Pd3P2S8 (P-3m1): calculated and measured properties

Volume
- calculated, PET-OMat-S+D3(BJ) (machine-learned potential): 21.65 Å³/atom
- calculated, rVV10: 23.53 Å³/atom
- calculated, DFT-r2SCAN: 24.27 Å³/atom
- calculated, vdW-DF-cx: 22.49 Å³/atom
- calculated, DFT-PBE: 26.71 Å³/atom
- calculated, DFT-HSE06: 25.8 Å³/atom
- calculated, DFT (LDA): 21.13 Å³/atom
- calculated, PET-MAD-S 1.6+D3(BJ) (machine-learned potential): 22.8 Å³/atom
- calculated, DFT-PBEsol: 23.3 Å³/atom
- calculated, MS2: 24.2 Å³/atom
- calculated, HSE06+D3: 21.79 Å³/atom
- calculated, r2SCANh: 24.23 Å³/atom
- calculated, r2SCAN-L: 24.31 Å³/atom
- calculated, vdW-DF3-opt2: 22.7 Å³/atom
- experiment: 22.54 Å³/atom (diffraction)

Bulk modulus
- calculated, r2SCAN+rVV10: 19 GPa
- experiment: 17 GPa (powder, synchrotron XRD in a diamond anvil cell)

Band gap
- calculated, DFT (LDA): 1.34 eV
- calculated, DFT-HSE06: 2.60 eV
- calculated, mBJ, on the r2SCAN+rVV10 structure: 1.82 eV
- calculated, PBE0: 3.44 eV
- calculated, r2SCAN+DMFT at 600 K with a fixed double counting, paramagnetic, on the r2SCAN+rVV10 structure: 1.90 eV
- calculated, mTASK, on the r2SCAN+rVV10 structure: 2.12 eV
- calculated, DFT-PBEsol: 1.43 eV
- calculated, GLLB-SC, on the r2SCAN+rVV10 structure: 2.56 eV
- calculated, DFT-r2SCAN: 1.71 eV
- calculated, LAK, on the r2SCAN+rVV10 structure: 1.83 eV
- calculated, G0W0@PBE, on the r2SCAN+rVV10 structure: 2.46 eV
- calculated, GW (G0W0@r2SCAN): 2.64 eV
- calculated, DFT-PBE: 1.61 eV
- calculated, optB88-vdW: 1.41 eV
- experiment: 2.2 eV (optical gap, approximate value)
- experiment: 2.0 eV (trigonal layered kagome, single crystal, optical transmittance)
- experiment: 2.12 eV